At the GGA-PBEsol level, Br5Cl5CsRbSn4 (P1, triclinic) shows a speed of sound (shear waves, polycrystal) of 1.546 km/s and an elastic Debye temperature θ_D of 164.5 K.

According to WC, quartz (O2Si) (P3_221, trigonal) has an E_form of -2.73 eV atom⁻¹. Experimentally, it has a formation enthalpy of -911 kJ/mol (α-quartz, 298 K).

According to optB86b-vdW, the (001) surface of PdRuSi2 (P2_1, monoclinic) (4.7 Å film) has an IP of 4.94 eV.

According to r²SCAN, MgCdS2 (P3m1) has an a-axis length of 4.093 Å and a unit cell dimension c of 6.627 Å.

According to HSE06@PBE, a sheet of Janus SnSSe (P3m1) (4 layers) (remark: doubtful) has an IP of 6.83 eV.

According to PET-MAD-S 1.6 (machine-learned potential), the (11-20) surface of Tl3Br2I (P-6m2) (4.5 Å film) has a γ_surf of 0.11 J/m2.

According to DFT-LDA, Br6MgSn2 (P-31m, trigonal) has an a-axis length of 7.020 Å, a unit cell dimension c of 6.208 Å, a density ρ of 4.646 g/cm³, an average nearest-neighbor distance of 2.715 Å and a shortest interatomic distance d_min of 2.654 Å.

At the rev-vdW-DF2 level, a neutral vacancy on the Si sublattice (VSi) (next to 4 Si) in GeSi5 (Imm2, orthorhombic) (30-atom cell, Si-rich) (remark: doubtful: it includes the strain energy of another functional's geometry) shows a formation energy of 3.33 eV.

At the PET-OMAD-S (machine-learned potential) level, Na3LiH4 (Pm-3m) (remark: doubtful: the cell and its end members may not have kept one structure) shows a mixing enthalpy with respect to Fm-3m LiH and Fm-3m NaH of 42.51 meV/atom.

According to GGA-PBEsol, Y substituting for Zr (site 2 of 2) in HfZr3O8 (Pmm2) (1 in 6) (remark: doubtful) has a net spin magnetic moment per cell of 0.422 μB and a highest spin magnetic moment among all atomic sites of 0.063 μB.

At the GGA-PBEsol level, a S-for-N substitution (SN) in Ga2NP (R3m, rhombohedral) (1 in 7) shows a substitutional energy of -0.91 eV.

According to GGA-PBEsol, a film with its surfaces parallel to the (100) planes of O2Ru (about 9 Å thick) has a D(E) averaged from about 0.2 eV below to about 0.2 eV above E_F of 0.548 states/eV per atom.

At the GGA-PBEsol level, the (100) surface of ThCo2Si2 (I4/mmm) (4.0 Å film) shows a magnetization M of 0.00 μB per atom.

At the GGA-PBE level, As3Li4PZn4 (P-43m, cubic) shows a bulk modulus of 56 GPa.

At the revPBE level, the (0001) surface of α-Ga2O3 (R-3c, rhombohedral) (6.7 Å film) shows an EA of 3.81 eV. In the lab, Ga2O3 (β) shows an electron affinity of 4 eV (bulk).

According to r²SCAN, the (100) surface of double perovskite MgO6Sr2W (I4/m, tetragonal) (11.1 Å film) has a calculated E_g of 2.17 eV. Measurements on bulk MgO6Sr2W (I4/m) find an optical gap of 3.6 eV (at room temperature, from the onset of optical absorption).

According to HSE06@PBE, the (11-20) surface of AlBN2 (R3m, rhombohedral) (4.3 Å film) has an EA of 3.27 eV.

At the GGA-PBE level, Pd shows a ħω_p (directional average) of 7.459 eV and a mean ρ_0 × λ over crystal directions of 4.120 10⁻¹⁶ Ω m². As measured, it has a plasma energy of 5.46 eV (Drude fit by eye to infrared optical constants).

At the DFT-LDA level, GeMg2N4Si (Pc, monoclinic) shows an average nearest-neighbor distance around Ge (CN = 4) of 1.852 Å and an average nearest-neighbor distance around Si (CN = 4) of 1.747 Å.

According to GGA-PBEsol, the (010) surface of OSTi2 (Imm2, orthorhombic) (12.2 Å film) (remark: doubtful: the cells may differ in a second way, such as a distortion that only some of them made, so their differences needn't come from the stated change) has an average nearest-neighbor distance of 2.103 Å, a slab thickness between the outermost nuclei of 10.66 Å and a shortest interatomic distance d_min of 1.977 Å.

At the GGA-PBE level, a Bi-for-Cd substitution (Bi_Cd) in CdNbO7VZn (P1, triclinic) (1 in 4) shows a net spin magnetic moment per cell of 1 μB and a highest spin magnetic moment among all atomic sites of 0.279 μB.

According to GGA-PBEsol, a neutral Ge interstitial in GeSi2 (Cm) (36-atom cell) has a largest atomic shift in the host crystal of 0.147 Å.

At the GGA-PBEsol level, a N-for-O substitution (NO) (site 1 of 4) in Ruddlesden–Popper O10Sr4Ti3 (10% N) (remark: doubtful) shows a net spin magnetic moment per cell of 0.440 μB and a highest spin magnetic moment among all atomic sites of 0.195 μB.

At the GGA-PBEsol level, neutral interstitial Al (Al_i) in AlN (under +1% of biaxial strain in the (0001) plane, 36-atom cell, Al-rich) shows a formation energy of 9.64 eV.